{"compound": "Yb2Ti2O7", "space_group": "Fd-3m", "experimental value": "ordered moment = 0.95 μB (for Yb, at 0.06 K, by neutron diffraction, on a powder)", "method": "rev-vdW-DF2", "spin moment of Yb [μB]": 0.77}
{"compound": "YbPO4", "space_group": "I41/amd", "method": "LAK", "spin moment of Yb [μB]": 0.98}
{"compound": "BaYb2CuO5", "space_group": "Pnma", "method": "LDA", "spin moment of Yb [μB]": 0.66, "spin moment of Cu [μB]": 0.10}
{"compound": "YbVO4", "space_group": "I41/amd", "method": "MS2", "spin moment of Yb [μB]": 0.95}
{"compound": "rocksalt YbP", "experimental value": "ordered moment = 0.79 μB (for Yb)", "method": "RPBE", "spin moment of Yb [μB]": 0.00}
{"compound": "KYbSiS4", "space_group": "P2_1", "method": "r2SCAN+D4", "spin moment of Yb [μB]": 0.72}
{"compound": "rocksalt YbAs", "experimental value": "ordered moment = 0.85 μB (rock salt, for Yb, earlier experiment)", "method": "r2SCAN+rVV10", "spin moment of Yb [μB]": 0.48}
{"compound": "NaYbP2S6", "space_group": "P-1", "method": "rev-vdW-DF2", "spin moment of Yb [μB]": 0.52}